DFT results

sulvanite-type copper niobium sulfide was studied in r2SCAN meta-GGA, where its volume per atom equals 20.6 Å^3/atom. Experiment gives it a volume of 20.80 Å³/atom (294 K, diffraction).

Within r2SCAN meta-GGA, the (11-22) surface of Zr5Sn3C (P63/mcm) is found to have a γ_surf of 1.60 J/m².

Within r²SCAN+U, CuCrO4 (Cmcm) is found to have a spin-spiral energy gain over the lowest collinear state of 0.0 meV per magnetic atom, a spin-spiral rotation angle per unit length of 0 ° per nm and a spin-spiral turn angle between the closest neighbors that turn, measured from collinear alignment of 0.00 deg.

Within r2SCAN meta-GGA, monoclinic CO40Si7Zn16 (Cm, monoclinic) is found to have a bulk elastic modulus of 104 GPa.

Within r2SCAN meta-GGA, the (10-11) face of AlB2-type lutetium disilicide (remark: on (10−11), N next to Lu and Si, H to Si) is found to have an energy of dissociatively adsorbed NH3 with adjacent fragments, using the r²SCAN functional of -0.45 eV.

Within r2SCAN meta-GGA, tetragonal As2CuIn3Se2 (P-4m2, tetragonal) is found to have a shear modulus of 26 GPa and a Young's modulus E of 67 GPa.

Within r2SCAN meta-GGA, a V_Zr^{0} center in tetragonal GeSbZr (P4/nmm, tetragonal) (μ_Zr at the Zr-rich limit) is found to have a formation energy of 4.30 eV.

orthorhombic Ca2O4Pt (Cmmm, orthorhombic) was studied in the study of doping limits (r²SCAN, against HSE06's band edges), where its n-type Fermi-level limit below E_C equals 0.56 eV and its p-type doping limit above the VBM equals 0.54 eV.

The (110) face of orthorhombic B2Ga2O7Sr (Cmcm, orthorhombic) was studied in r2SCAN meta-GGA, where its E_vac − E_VBM equals 6.58 eV.

Within r²SCAN+rVV10, CaGaP (Pnma) is found to have a volume per atom of 21.5 Å^3/atom.

tetragonal Ba5Bi3O (I4/mcm, tetragonal) was studied in r²SCAN+rVV10, where its ρ_calc equals 6.40 g/cc, its decomposition energy ΔE_d (compound minus competing phases) equals 4 meV atom⁻¹ and its cohesive energy equals 3.99 eV per atom.

trigonal Al2C2NbTi3 (P3m1, trigonal) was studied in DFT (PBEsol), where its ρ_calc equals 4.74 g/cc, its decomposition energy ΔE_d (compound minus competing phases) equals -12 meV atom⁻¹ and its Fermi-level density of states equals 0.34 per eV per atom.

NP-LaPtSn was studied in r²SCAN+rVV10, where its volume per atom equals 23.8 Å^3/atom. As measured, it has a volume of 23.63 Å³/atom (diffraction).

monoclinic Cu2HgS2Se2Sn (C2, monoclinic) was studied in r²SCAN+rVV10, where its elongation ratio of the Wulff shape equals 1, its flatness of the equilibrium crystal shape equals 1.178, its Wulff area ratio A_{hkl}/A_total for the dominant form equals 21 %, its mean specific surface energy of the Wulff polyhedron equals 0.53 J/m², its ΔE_f (5 nm particle) equals -0.258 eV per atom and its equilibrium crystal shape (ECS) sphericity Ψ equals 0.95.

Within r²SCANh, monoclinic PbSe3Te (P2_1/c, monoclinic) is found to have a theoretical E_gap of 1.81 eV.

hexagonal Co3SiTm2 (P6_3/mmc, hexagonal) was studied in r2SCAN meta-GGA, where its bulk elastic modulus equals 117 GPa.